formula, space group, functional, result, observed
sodium mercury bromide NaHgBr₃, Pnma, HSE, calculated least direct gap 3.27 eV, -
tolovkite (IrSbS), P213, HSE, calculated least direct gap 2.32 eV; calculated band gap with spin-orbit coupling 2.08 eV, -
yttrium gallium sulfide Y₃GaS₆, R3, HSE, calculated least direct gap 2.79 eV, "Y3GaS6 (Cmc21): band gap 2.88 eV (powder, optical absorption edge)"
magnesium scandium aluminum oxide MgScAlO₄, R3m, HSE, calculated least direct gap 6.11 eV, -
AlZnAsS, Pca2₁, r²SCANh, calculated least direct gap 3.15 eV; calculated band gap with spin-orbit coupling 3.08 eV; density 3.91 g/cm³; energy above competing phases 8 meV/atom, -
ordered K₁.₅Na₀.₅RuO₄, C2/c, r²SCAN, calculated least direct gap 1.26 eV, -
PbLi₂GeS₄, I4̄2m, HSE, calculated least direct gap 3.10 eV; calculated band gap with spin-orbit coupling 2.15 eV; density 4.21 g/cm³; energy above competing phases -10 meV/atom, "band gap 2.41 eV, density 4.244 g/cm³ (tetragonal, 173 K, calculated from X-ray cell)"
lutetium molybdenum oxide LuMoO₄, C2/c, HSE, calculated least direct gap 1.69 eV, -